Computed values

compound, space group, system, measured, theory, computed electronic band gap [eV]
AlC₂V, R3m, -, -, AM05, 0.83
HfO₄Zr, P4/nbm, -, -, HSE06@PBE, 5.69
L12 Cu₃Pd, -, -3% biaxial strain parallel to (001), "unstrained Cu3Pd (Fm-3m): band gap = 0 eV (a metal, no gap)", GGA-PBEsol, 0.00
AgLiO₆Ta₂, Cmmm, at 2 gigapascals, -, vdW-DF, 1.64
InAlSb2, Cm, +0.75% biaxial strain in the (010) plane, -, HSE06@PBE, 1.04
In5PAs2Sb2, R3m, at 0.5 GPa, -, PBE+D3(BJ), 0.00
Hf₂O₆Ti, P3̄m1, using the Hf₂ZrO₆ cell parameters, -, r²SCAN, 2.15
KLaZr2O6, Pmma, -, -, HSE06@PBE, 5.28
N₄Nb₂TaZr, P6̄m2, uniaxially strained by +1.5% along [0001], -, AM05, 0.00
CoGeH₃, Cmcm, at 4 gigapascals, -, optB88-vdW, 0.00
CaIn, Pm-3m, -, -, LAK, 0.00
GaInN₂, Pmc2₁, +1.5% axial strain along [010] at fixed cross-section, "In0.5Ga0.5N (alloy, wurtzite, P63mc): band gap = 1.75 eV (film, 295 K, optical absorption)", GGA-PBE, 0.49
GaScB2N4, Cm, -, -, PBE0, 4.21
HfO₆Pb₂Zr, P4/mmm, -, -, HSE06@PBE, 3.48
SrGeN2, P4/nmm, -, -, PBE+D2, 0.00
FePdPt₂, Pmmm, -, -, GGA-PBEsol, 0.00
S₂SnZn, -, "nanosheet, using the SnZnSe₂ cell parameters", -, GGA-PBE, 1.16
AgAlTe₂, P3m1, -, "AgAlTe2 (chalcopyrite, I-42d): band gap = 2.2 eV", r²SCAN, 0.00
L10 CuNi, -, -1.6% biaxial strain parallel to (001), -, GGA-PBEsol, 0.00
Zr3TiS8, P-43m, -, -, GGA-PBEsol, 0.58
CaGeH₂O₄, I4̄2d, at 6 gigapascals, -, HSE06@PBE, 6.45
Ni4BC, I422, -, -, GGA-PBEsol, 0.00
MgO₆Zn₅, Cm, -2.25% biaxial strain parallel to (001), -, HSE06@PBE, 2.83
C, Fd-3m, -, band gap = 5.47 eV (diamond), LDA, 4.16
rutile O₂V, -, at 3 gigapascals, "O2V (monoclinic M1, P21/c) at ambient pressure: band gap = 0.7 eV (approximate, insulating phase below 68 C)", GGA-PBEsol, 0.00
GeHfN₈Si₄, R3m, -2% biaxial strain parallel to (101̄0), -, PBE0@PBE, 3.49
sellaite (F₂Mg), -, +1.5% biaxial strain parallel to (001), unstrained F2Mg (P42/mnm): band gap = 12.0 eV, GW (G0W0 from PBE), 11.02
HfZrS2TeSe, Pm, -1.2% biaxial strain in the (001) plane, -, optB88-vdW, 0.00
GeHfO₈Zr₂, P1, uniaxially strained by -0.75% along [100], -, HSE06@PBE, 5.86
Sn3STe2, P-3m1, P-3m1 order with 33% unlike pairs, -, GGA-PBE, 0.00
corundum-type Ga₂O₃, -, uniaxially strained by -1% along [0001], "unstrained Ga2O3 (α, corundum, R-3c): band gap = 5.1 eV", LDA, 2.81
AlGaInP₃, Cc, -, -, HSE06@PBE, 2.34